DFT results

Task: estimate the LAK result for InSnSb in P3m1 (-0.75% uniaxial strain along [0001]).
Answer: density of states within about 0.2 eV of the Fermi level 0.359 states/eV per atom

Q: What does vdW-DF-cx give for rhombohedral Sr$_2$TlInCl$_6$ in No. 146?
A: The volume is 33 Å³ per atom.

Task: estimate the r2SCAN result for Pb2AlNbO6 in Fm-3m (remark: doubtful).
Answer: mean electron effective mass 0.67 electron masses

Experimentally, Cs2S (Pnma) has a formation enthalpy of -360 kJ/mol (298 K).
Task: estimate the MS0 result for cubic Cs$_2$S in No. 225.
Answer: formation energy -1.2 eV per atom

Q: What does PBEsol give for trigonal LaZrNbO$_6$ in No. 149?
A: The static dielectric constant is 31.

Q: What does HSE12 give for β1-Mg$_3$Nd?
A: The calculated band gap is 0.0 eV.

Task: estimate the rVV10 result for orthorhombic BeZnI$_4$ in No. 23.
Answer: mean electron effective mass 0.65 electron masses

Q: What does r2SCAN give for monoclinic NaY$_2$AgSe$_4$ in No. 10?
A: The volume is 25 Å³ per atom.

In experiments on unstrained CsPbCO3F (P-6m2), the volume is 18.35 Å³/atom (293 K, diffraction).
Task: estimate the PET-OMat-S (machine-learned potential) result for hexagonal CsPbCO$_3$F in No. 187 ((0001) biaxial strain, ε = +0.5%).
Answer: volume 19 Å³ per atom

Task: estimate the GW (G0W0@HSE06) result for monoclinic RbC$_2$N$_2$Br in No. 12 ((001) biaxial strain, ε = -2.25%).
Answer: calculated band gap 8.6 eV

Experiment gives unstrained MnO (Fm-3m) an ordered moment of 4.79 μB (for Mn).
Q: What does HSE06 give for orthorhombic MnO in No. 36 ((001) biaxial strain, ε = -2%)?
A: The highest zone-centre vibration of the computed cell is 522.9 cm⁻¹, the largest spin moment on one atom is 4.192 μB, the energy relative to the unstrained cell is 4.872 meV/atom and the mean in-plane stress, positive in tension is -2.981 GPa.

Q: What does HSE06 give for cubic CoInSb in No. 216 (remark: without LO-TO splitting)?
A: The highest zone-center phonon frequency is 190 cm⁻¹.

Q: What does PET-OMat-S (machine-learned potential) give for monoclinic Ta$_2$FeMo$_2$Ni in No. 12?
A: The bulk modulus is 213 GPa.

Task: estimate the PBEsol result for HgPb2ICl3 in Cm.
Answer: bulk modulus 10 GPa

Task: estimate the PBEsol result for MgZr2Zn in P4mm.
Answer: volume 20 Å³ per atom

When unstrained SiC (3C, F-43m) is measured, the smallest direct gap is 6.0 eV (298 K).
Q: What does HSE06 give for 6H-SiC in P63mc (+1% biaxial strain in the (11-20) plane)?
A: The calculated smallest direct gap is 4.069 eV.

Task: estimate the GW (G0W0@r2SCAN) result for Ca4Zn2SbAsBi2 in Cm.
Answer: calculated band gap 1.0 eV

Q: What does r2SCAN give for monoclinic BaWO$_4$ in No. 11?
A: The volume is 15 Å³ per atom.

Task: estimate the r2SCAN result for Y2CoGa3 in Cm.
Answer: electron-phonon coupling constant λ 0.738 and electrons' mean free path at 300 K 2.902 nm

Q: What does HSE06 give for monoclinic AgTaO$_3$ in No. 12 (ε$_{biax}$ = +1.6% in the (010) plane, all other strains zero)?
A: The calculated band gap is 3.2 eV.

Experiment gives Fe (Im-3m) a band gap of 0 eV (a metal, no gap).
Q: What does HSE06 give for ω-Fe in No. 191?
A: The calculated band gap is 0.0 eV.

Q: What does r2SCAN give for PtCoO$_2$ delafossite (ε$_{biax}$ = +2.4% in the (0001) plane, all other strains zero) (remark: doubtful: the average over energy may be far from the value at the Fermi level itself, and can even change the other way)?
A: The density of states within about 0.2 eV of the Fermi level is 0.106 states/eV per atom.

Q: What does rVV10 give for monoclinic KSnClI$_2$ in No. 11?
A: The calculated band gap is 2.0 eV.

Q: What does r2SCAN+D3(BJ) give for Al2Cl2IBr3 in P1?
A: The volume is 28 Å³ per atom.